As measured, MoSSe (P3m1) has an optical gap of 1.78 eV (film, 1 layer, 0 K, photoluminescence of the neutral exciton).
Q: What does DFT-HSE06 give for MoSSe [P-6m2] (-2.25% biaxial strain in the (0001) plane, other dimensions held)?
A: The calculated energy band gap is 1.28 eV.

Task: estimate the WC result for FeCrAs2 [P-3m1] (+1% biaxial strain parallel to (0001)).
Answer: near-Fermi-level density of states (DOS, window half-width ≈ 0.2 eV) 0.678 states/eV per atom, average electron speed at the Fermi level 3.257 10⁵ m/s, spin polarization P close to the Fermi level 45.92 % and maximum spin magnetic moment on a single atom 2.490 μB